- nickel platinum nitride (Ni3PtN) [No. 221]: BEEF-vdW V/N 11.2 Å^3/atom
- titanium tantalum vanadium nitride (TiTa2V3N6) [No. 156]: PET-OMat-S (machine-learned potential) V/N 9.6 Å^3/atom
- bismuth telluride (BiTe2) [No. 12]: DFT-PBEsol V/N 32.2 Å^3/atom
- fluorite-type CoSi2 [Fm-3m], -1% biaxial strain in the (001) plane: hybrid DFT (HSE06) V/N 12.3 Å^3/atom [experiment: unstrained CoSi2 (Fm-3m): volume = 12.87 Å³/atom (diffraction)]
- scandium silicide (ScSi2) [No. 63]: hybrid DFT (HSE06) V/N 16.6 Å^3/atom [experiment: ScSi2 (P6/mmm): volume = 14.97 Å³/atom (diffraction)]
- Hf2Ti2CN3 [P4mm]: vdW-DF3-opt2 V/N 10.8 Å^3/atom
- InAlPSb [Pmm2], -3% biaxial strain in the (001) plane: PBEsol+D3(BJ) V/N 25.5 Å^3/atom
- MgYScPd2 [I-4m2]: DFT (r2SCAN) V/N 21.0 Å^3/atom
- lanthanum molybdenum nitride (LaMoN3) [No. 40]: PET-OMat-S (machine-learned potential) V/N 16.5 Å^3/atom
- lanthanum palladium silicide (LaPdSi) [No. 109], uniaxially strained by +2.25% along [110]: OFR2 V/N 22.1 Å^3/atom
- InGa3Sb4 [Pmm2]: hybrid DFT (HSE06) V/N 30.4 Å^3/atom
- OsN2 [Pnnm]: HSEsol V/N 8.7 Å^3/atom
- rubidium silver rhodium fluoride (RbAg2RhF6) [No. 148], (11-20) in-plane biaxial strain of -0.8%: DFT-PBEsol V/N 16.3 Å^3/atom
- scandium copper oxide (Sc3CuO6) [No. 2]: DFT (r2SCAN) V/N 10.8 Å^3/atom
- MgHfZn2 intermetallic [No. 225]: DFT (r2SCAN) V/N 17.1 Å^3/atom
- HfPdNiAl intermetallic [No. 216]: TPSS V/N 15.1 Å^3/atom
- HfGeO4 [No. 65]: vdW-DF-cx V/N 11.0 Å^3/atom [experiment: HfGeO4 (I41/a): volume = 10.34 Å³/atom (diffraction)]
- lanthanum nickel phosphide (LaNi2P2) [No. 139]: DFT-PBEsol V/N 14.9 Å^3/atom [experiment: volume = 15.47 Å³/atom (diffraction)]
- scheelite-type VLuO4 [No. 88], under an applied pressure of 10 GPa: rev-vdW-DF2 V/N 10.8 Å^3/atom [experiment: VLuO4 (I41/amd) at ambient pressure: volume = 12.80 Å³/atom (298 K, diffraction)]
- LaIr2B2C [I4/mmm]: PET-MAD-S 1.6 (machine-learned potential) V/N 13.1 Å^3/atom
- CdNbPt2 intermetallic [No. 123]: DFT (r2SCAN) V/N 16.6 Å^3/atom
- zinc-blende BeSe [F-43m]: r2SCAN+D3(BJ) V/N 16.9 Å^3/atom
- Tl4CdSb4Se [No. 160]: hybrid DFT (HSE06) V/N 35.6 Å^3/atom
- K2CsAsO4 [No. 121], under an applied pressure of 5 GPa: MACE-MPA-0 (machine-learned potential) V/N 18.8 Å^3/atom
- ordered CdS0.25Se0.75 [No. 6], (001) in-plane biaxial strain of +0.8%: revTPSS V/N 28.4 Å^3/atom
- anti-CdI2-type Ti2O [No. 164]: optB88-vdW V/N 12.3 Å^3/atom
- BaPt2Cu4 intermetallic [No. 139]: DFT-PBEsol V/N 15.8 Å^3/atom
- SiTe2 [No. 72], (001) in-plane biaxial strain of -0.75%: rVV10 V/N 34.1 Å^3/atom
- lithium calcium nitride (Li4CaN2) [No. 166]: DFT (r2SCAN) V/N 12.2 Å^3/atom
- ordered LaBr2I0.5Cl0.5 [No. 38], under an applied pressure of 4 GPa: PET-OMAD-S (machine-learned potential) (remark: doubtful: it relaxed to a cell whose proportions differ from the given one's by over 8%) V/N 27.6 Å^3/atom
- cesium indium tungsten oxide (CsInW2O8) [No. 164]: PBE0 V/N 20.9 Å^3/atom
- ScTiCuGa intermetallic [No. 99]: hybrid DFT (HSE06) V/N 16.5 Å^3/atom